Calculated properties

VMnGa (I4mm, No. 107) was studied in AM05+SOC, where its near-Fermi-level density of states (DOS, window half-width ≈ 0.2 eV) equals 1.051 states/eV per atom.
Experiment gives NiMoO4 (C2/m) an ordered moment of 1.45 μB (for Ni, 1.5 K, neutron powder diffraction). wolframite-type NiMoO4 (P2/c) was studied in r2SCAN meta-GGA, where its largest single-site spin moment (m_max) equals 1.639 μ_B.
KInI3 (R-3, No. 148) was studied in DFT-LDA, where its ΔE_f equals -1.29 eV/atom.
Within r2SCAN meta-GGA, Mg4Pt2Ag (R-3m, No. 166) ((0001) in-plane biaxial strain of -2.4%) is found to have a cell volume per atom of 17.5 A^3/atom.